K3Cr2F9 [P63/mmc]
functional: PBE+U
V/N: 16.0 Å^3/atom

tetragonal NaLaHf₂O₆ [I4̄2m, #121]
functional: SevenNet-0 (machine-learned potential)
V/N: 13.5 Å^3/atom

β-MoSi₂, +1.2% biaxial strain in the (0001) plane
functional: PET-OMAD-S (machine-learned potential)
V/N: 13.4 Å^3/atom
measured: unstrained MoSi2 (I4/mmm): volume 13.42 Å³/atom (diffraction)

rhombohedral Li₃Ni₃AgO₈ [R3̄m, #166], +3% biaxial strain in the (0001) plane
functional: SevenNet-l3i5 (machine-learned potential)
V/N: 10.3 Å^3/atom

trigonal Fe₅Co [P3̄m1, #164]
functional: PBE
V/N: 11.0 Å^3/atom

orthorhombic RbThCuS₃ [Cmcm, #63]
functional: SevenNet-0 (machine-learned potential)
V/N: 26.7 Å^3/atom

Ruddlesden-Popper Sr₂HfO₄ [I4/mmm, #139], at 4 GPa
functional: PBE
V/N: 15.1 Å^3/atom

orthorhombic Pb₂ZrTiO₆ [Pmm2, #25]
functional: r²SCAN
V/N: 13.8 Å^3/atom

orthorhombic CaCuOSe [Pmmm, #47]
functional: PBE+D4
V/N: 18.4 Å^3/atom

orthorhombic BAl₃Sb₄ [Pmm2, #25]
functional: LDA
V/N: 24.8 Å^3/atom

tetragonal SiSe₂ [I4̄2d, #122]
functional: PBE
V/N: 27.5 Å^3/atom
measured: SiSe2 (Ibam): volume 28.25 Å³/atom (diffraction)

trigonal V₂WMoTe₈ [P3m1, #156]
functional: rev-vdW-DF2
V/N: 25.2 Å^3/atom

orthorhombic ZnSnCSe [I2₁2₁2₁, #24], -1.5% uniaxial strain along [010]
functional: PET-OMAD-S (machine-learned potential)
V/N: 19.1 Å^3/atom

monoclinic Li₂CoGeO₄ [P2/m, #10], -1% uniaxial strain along [010]
functional: PET-OMat-S (machine-learned potential)
V/N: 9.1 Å^3/atom

B2 NiGa [Pm-3m]
functional: PBE
V/N: 12.5 Å^3/atom
measured: volume 12.02 Å³/atom (diffraction)

orthorhombic ZrSi₂O₆ [C222, #21], +3% biaxial strain in the (001) plane
functional: PBE
V/N: 17.8 Å^3/atom

trigonal Cd₆S₅Te [P3m1, #156]
functional: PBE
V/N: 27.4 Å^3/atom

zincblende CdSe, at 8 GPa
functional: PBEsol
V/N: 25.1 Å^3/atom
measured: CdSe (P63mc) at ambient pressure: volume 28.05 Å³/atom (diffraction)

rhombohedral Ga₃AlAs₄ [R3m, #160], +2% uniaxial strain along [1-100]
functional: GFN1-xTB (tight binding)
V/N: 23.7 Å^3/atom

monoclinic TaNb₂VO₁₀ [Pm, #6], -1.5% uniaxial strain along [100]
functional: PBE+D3(BJ)
V/N: 12.3 Å^3/atom

hexagonal TaGe₂ [P6₂22, #180]
functional: PBE
V/N: 16.5 Å^3/atom
measured: volume 15.79 Å³/atom (diffraction)

Zn3SeTe2 [Immm]
functional: PET-OMat-S (machine-learned potential)
V/N: 22.6 Å^3/atom

trigonal Hf₂ZrS₆ [P3̄m1, #164]
functional: optB88-vdW
V/N: 22.1 Å^3/atom

B20 NiSi [P213]
functional: PBE
V/N: 11.5 Å^3/atom
measured: NiSi (Pnma): volume 12.10 Å³/atom (diffraction)